Simulation summary

## MoRu2B4 [Immm], on the lattice of MoFe2B4
WC results
calculated band gap: 0.0 eV

## magnesium metavanadate [P-31m]
hybrid DFT (HSE06) results
calculated band gap: 2.9 eV

## Hf2TiSiO8 [P2/m]
MS1 results
calculated band gap: 2.6 eV

## TaNbO₅ [Pm], (001)-plane biaxial strain: +2.4%
DFT (r2SCAN) results
calculated band gap: 1.9 eV

## wurtzite CdSe [P63mc], +2.4% uniaxial strain along [1-100], other dimensions held
DD-r2SCANH results
calculated band gap: 1.8 eV
experiment: unstrained CdSe (wurtzite, P63mc): band gap 1.75 eV (298 K)

## Cs₂PbTe₂ [Ibam], (001)-plane biaxial strain: -1.2%
B1WC results
calculated band gap: 2.3 eV

## Cs2SnI6 [Fm-3m]
optB88-vdW results
remark: doubtful: the gap is so narrow that the bands may be crossed or inverted
calculated band gap: 0.1 eV

## RbCdCO₃F [P-6m2]
HSE06@PBE results
calculated band gap: 3.5 eV
experiment: optical gap 5.05 eV (powder, diffuse reflectance)

## ordered Si₁.₅Ge₀.₅C₃ [Cm], +2.4% axial strain in the [100] direction
mTASK results
calculated band gap: 0.7 eV

## Na₂ThP₂ [P-3m1]
DFT (PBEsol) results
calculated band gap: 1.3 eV

## tantalum(V) oxide [C2/m], +4.5% shear deformation between [001] and [010]
hybrid DFT (HSE06) results
calculated band gap: 4.7 eV
experiment: unstrained Ta2O5 (phase not stated): band gap 3.9 eV

## Sc₃InAl₂N₆ [Amm2], +2.4% axial strain in the [010] direction
SOGGA results
calculated band gap: 0.7 eV

## Zr₅Si₄ [R-3m]
DFT (PBEsol) results
calculated band gap: 0.0 eV

## gamma-iron disilicide, (111)-plane biaxial strain: +0.5%
hybrid DFT (HSE06) results
calculated band gap: 0.0 eV
experiment: unstrained FeSi2 (β, Cmce): band gap 0.85 eV (direct)

## CaO₆I₂ [C2/c]
r2SCAN+rVV10 results
calculated band gap: 3.7 eV

## C₇H₁₁NO₅ [P-1]
RS-DDH results
calculated band gap: 5.5 eV

## Kr [Fm-3m]
rVV10 results
calculated band gap: 6.8 eV
experiment: Kr (solid, Fm-3m): band gap 11.62 eV (4.2 K, exciton absorption series limit)

## InGeTe₃ [P-31m], ε_biax = +1% in the (0001) plane, all other strains zero
hybrid DFT (HSE06) results
calculated band gap: 0.8 eV

## SnPbGe₄Si₁₀ [Amm2]
GW (G0W0 from r2SCAN) results
calculated band gap: 0.9 eV

## cubic Hf3N4 [I-43d], +1.2% uniaxial strain along [111]
hybrid DFT (HSE06) results
calculated band gap: 2.0 eV
experiment: unstrained Hf3N4 (I-43d): band gap 1.8 eV (at an unstated temperature, by x-ray absorption and emission)

## Ba2SnO2S2 [P21/m]
GW (G0W0 from r2SCAN) results
calculated band gap: 4.1 eV

## InGaAl₃Sb₅ [R3m], ordered R3m structure with 21% unlike-atom pairs
hybrid DFT (HSE06) results
calculated band gap: 0.8 eV

## Rb2Li2ZrS4 [C222], C222 order with 50% unlike pairs
hybrid DFT (HSE06) results
calculated band gap: 4.0 eV

## Ca3PClBr2 [P4/mmm], on the lattice of Ca3AsClBr2
hybrid DFT (HSE06) results
calculated band gap: 2.7 eV